r2SCAN run on Al1 Fe4 Ti5 in #123 finished: net magnetic moment = 0.18 μB/atom
r2SCAN run on Ta2Ru3Rh3 in Pmmm finished: net magnetic moment = 0.03 μB/atom
r2SCAN run on Ga2 Ru2 Y1 in #139 finished: net magnetic moment = 0.17 μB/atom
r²SCAN+rVV10 run on Cs2CoAt4 in P21/m finished: net magnetic moment = 0.00 μB/atom
r2SCAN run on Ag2 F7 K3 in #68 finished: net magnetic moment = 0.00 μB/atom
r2SCAN run on Cu1 La2 O6 Pd1 in #14 finished: net magnetic moment = 0.10 μB/atom
r²SCAN+U run on Cu10 Mg1 O26 P6 in #2 finished: net magnetic moment = 0.00 μB/atom
r²SCAN+U run on cubic perovskite RbCoF3 finished: net magnetic moment = 0.00 μB/atom
r2SCAN run on Sb2 Sc3 in #62 finished: net magnetic moment = 0.18 μB/atom
r2SCAN run on MnNi2Au in P4/mmm finished: net magnetic moment = 1.32 μB/atom
r2SCAN run on B1 Ni5 Si1 in #123 finished: net magnetic moment = 0.06 μB/atom
r2SCAN run on Ca2 O6 Os1 Zn1 in #14 finished: net magnetic moment = 0.20 μB/atom
r2SCAN run on Ba1 Cr1 Ni1 S3 in #63 finished: net magnetic moment = 0.33 μB/atom
r2SCAN run on Al1 Fe2 Rh5 in #55 finished: net magnetic moment = 1.21 μB/atom
r2SCAN run on Ba2LaPdO6 in Fm-3m finished: net magnetic moment = 0.10 μB/atom
r2SCAN run on SnVSe2 in P63/mmc finished: net magnetic moment = 0.00 μB/atom
r²SCAN+rVV10 run on Cs2Ag2Ni(SCN)6·2H2O in #14 finished: net magnetic moment = 0.07 μB/atom
r²SCAN+rVV10 run on C28H24CoN6O8 in #2 finished: net magnetic moment = 0.04 μB/atom
r2SCAN run on Co4 In6 Mg1 in #121 finished: net magnetic moment = 0.00 μB/atom
r2SCAN run on Mn8 Zn1 Zr3 in #156 finished: net magnetic moment = 0.00 μB/atom
r2SCAN run on Ir1 Ni2 Pd1 in #47 finished: net magnetic moment = 0.00 μB/atom
r2SCAN run on Cu1 Fe1 Ir1 Zn1 in #119 finished: net magnetic moment = 0.00 μB/atom
r2SCAN run on Ca2 La1 Zn1 in #99 finished: net magnetic moment = 0.00 μB/atom
r2SCAN run on Al1 B2 Fe2 in #65 finished: net magnetic moment = 0.60 μB/atom; vs measured: net moment = 0.48 μB/atom (at 2 K, by magnetometry, on a single crystal)